Computed values

Compound, Symmetry, Case, Theory, Remark, Result, experiment
Sr2AuZn7, "P-4m2, no. 115", -, r2SCAN meta-GGA, -, electric field gradient (EFG) Vzz at gold nuclei 10.8 ×10²¹ V/m²; electric field gradient asymmetry η at the gold nucleus 0.00, -
CrAsP, "C2/m, no. 12", -, r2SCAN meta-GGA, -, single-crystal elastic constant C12 5.2 GPa, -
BaCaO2, "Pnma, no. 62", "Cl_O defect, Wyckoff position 4c at (0.16, 0.25, 0.75), growth conditions giving the defect its lowest formation energy", r²SCAN with HSE06 band edges, further charges may be stable, defect formation enthalpy with the Fermi energy at midgap 0.30 eV, -
Cs2RbOsO4, "C2, no. 5", -, r2SCAN meta-GGA, -, electric field gradient (EFG) Vzz at osmium nuclei 47.2 ×10²¹ V/m²; electric field gradient asymmetry η at the osmium nucleus 0.99, -
CuScHfS4, Imma, "Gd on Cu's site, in the growth that favours it most", r²SCAN with HSE06 band edges, further charges may be stable, defect formation enthalpy with the Fermi energy at midgap -0.08 eV, -
MgZnF4, "Pnc2, no. 30", -, r2SCAN meta-GGA, -, n (E ∥ b) 1.474, "MgZnF4 (phase not stated): refractive index 1.4 (single crystal, at 589 nm, in the basal plane)"
B-niobium(V) oxide, "C2/c, no. 15", "Nb_i defect, growth conditions most conducive to defect formation", r²SCAN with HSE06 band edges, further charges may be stable, defect formation enthalpy with the Fermi energy at midgap -4.83 eV, -
LiCo6Ge6, "P6/mmm, no. 191", -, r2SCAN meta-GGA, -, PDOS(EF) of cobalt 3d orbitals per eV per atom of Co 0.55; PDOS(EF) of germanium 4s orbitals per eV per atom of Ge 0.019; PDOS(EF) of germanium 4p orbitals per eV per atom of Ge 0.17, -
non-crystalline Se0.65Te0.27As0.08, -, -, r2SCAN meta-GGA, -, static dielectric constant 13.137, -
Sb2TeSe2, "R-3m, no. 166", -, HSE06 with spin–orbit coupling, -, "intrinsic a-axis conductivity normalised by the relaxation time τ at 600 K 0.047 ×10¹⁸ per Ω m s; intrinsic a-axis conductivity normalised by the relaxation time τ at 900 K 0.55 ×10¹⁸ per Ω m s; σc/τ (undoped, 300 K) 1.8e-05 ×10¹⁸ per Ω m s; σc/τ (undoped, 600 K) 0.016 ×10¹⁸ per Ω m s; σc/τ (undoped, 900 K) 0.22 ×10¹⁸ per Ω m s", -
BaMnAsO6, "P312, no. 149", -, r²SCAN+U, -, Ba root mean square displacement (1D RMSD) at 298 K 0.096 Å; Mn root mean square displacement (1D RMSD) at 298 K 0.077 Å; As root mean square displacement (1D RMSD) at 298 K 0.078 Å; O root mean square displacement (1D RMSD) at 298 K 0.094 Å, -
CrRu5Al4, "P4/mmm, no. 123", -, r²SCAN with spin–orbit coupling, -, orbital magnetic moment of chromium with spins along the a axis 0.003 Bohr magnetons, -
BaMg2Sb2(0001)/Ba2BiSbO6(0001) interface, -, -, r²SCAN+rVV10 with HSE06 band edges, this method missed its lab check, conduction band offset of the film with respect to the substrate 0.07 eV, -
Ag2HfF6, "P-62m, no. 189", H_i defect, r²SCAN with HSE06 band edges, -, (−/+) charge transition level below the CBM 1.10 eV, -
In2CrSnBr6, "P-1, no. 2", -, r²SCAN+U+rVV10, -, hole effective mass at 14° from [1−1−1] 3.2 m_0; hole effective mass at 25° from [11−1] 6.7 m_0; hole mass 27° off the bc-plane normal 23 m_0, -
Ir(111)/quartz-type SiO2(0001), -, -, r²SCAN+rVV10, -, film–substrate separation 3.23 Å, -
4H-SiC channel with an amorphous Ti0.9B0.1O1.95 dielectric, -, -, r²SCAN with hybrid band edges, a learned potential made the glass; this method missed its lab check, valence band offset (barrier for holes from the semiconductor into the insulator) 2.131 eV, -
PdPtAg14, "Amm2, no. 38", -, r2SCAN meta-GGA, -, electric field gradient (EFG) Vzz at platinum nuclei -5.33 ×10²¹ V/m²; electric field gradient asymmetry η at the platinum nucleus 0.16, -
ZnO, P63mc, -, r²SCAN with spin–orbit coupling, "The undoped crystal's own electrons and holes change the coefficient by 10 μV/K or more up to 10¹⁸ per cm³ at 900 K, and the second set's often at heavier doping and lower temperature too. Those values hang on the gap, and on giving electrons and holes the same relaxation time. r2SCAN usually makes a gap too narrow. HSE06 gives these bands a gap of 2.45 eV", intrinsic thermopower at 600 K -797 uV/K, -
Ag2InGaSe4, "I-4, no. 82", -, GW (G0W0@r²SCAN), -, calculated Eg 1.39 eV, "AgGa0.5In0.5Se2 (alloy, I-42d): band gap 1.4 eV (optical transmission edge)"
CaIrGe2, "Cmcm, no. 63", -, r2SCAN meta-GGA, -, universal elastic anisotropy index 1.9, -
rock-salt cadmium oxide, -, "C_O defect, growth conditions most conducive to defect formation", r²SCAN with HSE06 band edges, further charges may be stable, charge-state +4 formation energy (EF at the VB maximum) -0.75 eV, -
silver metagermanate, "P2_12_12_1, no. 19", "Ag_i defect, in equilibrium with the host's decomposition products", r²SCAN with HSE06 band edges, -, charge-state +1 formation energy (EF at the VB maximum) 0.32 eV, -
CaLa2Co, "R3m, no. 160", -, r2SCAN meta-GGA, -, E_coh 3.63 eV per atom; DOS at EF 0.78 per eV per atom; bare linear specific-heat coefficient γb 7.40 mJ/(mol K²); density 4.55 g/cm3, -